Calculated properties

Calculations on H4NF (P-43m) with r2SCAN meta-GGA (remark: without LO-TO splitting) yield a highest zone-center phonon frequency of 3146 cm⁻¹. Measurements on H4NF (P63mc) find a highest zone-centre phonon of 2876 cm⁻¹ (powder, Raman spectroscopy). Calculations on Hf2PbBaO6 (Imm2) with DFT (PBEsol) yield an elastic Debye temperature of 380.8 K and a hole mass (harmonic mean over directions) of 1.111 m_e. With HSE06 hybrid DFT, we obtain for Zn2AcPAs2N2 (Fmm2) a calculated band gap of 0.47 eV. With r2SCAN meta-GGA, we obtain for tungsten dinitride (P-6m2) (-2.4% biaxial strain in the (10-10) plane) (remark: without LO-TO splitting) a highest zone-center phonon frequency of 1202 cm⁻¹. Calculations on Ti2Hf2CN3 (P-3m1) (on the lattice of Hf2Zr2CN3) with DFT (PBEsol) yield a resistivity from phonons at 300 K (in the basal plane) of 67.69 μΩ cm, a resistivity from phonons at 300 K (along c) of 25.08 μΩ cm, an electron-phonon coupling constant λ of 0.610 and an electrons' mean free path at 300 K of 3.611 nm. Calculations on In4GeS3 (I4/mmm) with PET-MAD-S 1.6 (machine-learned potential) yield a volume of 22.1 Å³ per atom. Calculations on AgBi2PO6 (P2/m) with DFT-LDA yield a highest zone-centre vibration of the computed cell of 608.4 cm⁻¹. Calculations on ZnNbTiHf (P4mm) with HSE06 hybrid DFT yield a formation energy of -0.04 eV per atom. Calculations on Ga4InP2As3 (R3m) (+1.2% biaxial strain in the (0001) plane) with TASK yield a calculated smallest direct gap of 1.454 eV. Calculations on ZrY2O3 (I4/mmm) (on the lattice of Y2ZrN3) with DFT (PBEsol) (remark: doubtful) yield a density of states within about 0.2 eV of the Fermi level of 0.418 states/eV per atom. With r2SCANh, we obtain for In4Na2I3Cl3 (C2) a calculated band gap of 2.18 eV. With r2SCAN+SOC, we obtain for AgTi5 (P-6m2) a density of states within about 0.2 eV of the Fermi level of 0.992 states/eV per atom. Calculations on orthorhombic magnesium silicon nitride (Pna21) with MS-PBEl yield a calculated smallest direct gap of 4.880 eV. Experiment gives MgSiN2 (Pna21) a smallest direct gap of 6.35 eV (film, optical transmittance). Calculations on indium vanadate-V with DFT (PBEsol) yield a volume of 10.9 Å³ per atom. When InVO4 (Cmcm) is measured, the volume is 13.53 Å³/atom (diffraction). With r2SCAN meta-GGA, we obtain for SrCa2LaNi (P4/mmm) (-0.75% biaxial strain in the (100) plane) a volume of 36.1 Å³ per atom. Calculations on Hf2Na2O5 (C2/m) (+1.5% uniaxial strain along [100], other dimensions held) with optB88-vdW yield a calculated band gap of 3.53 eV.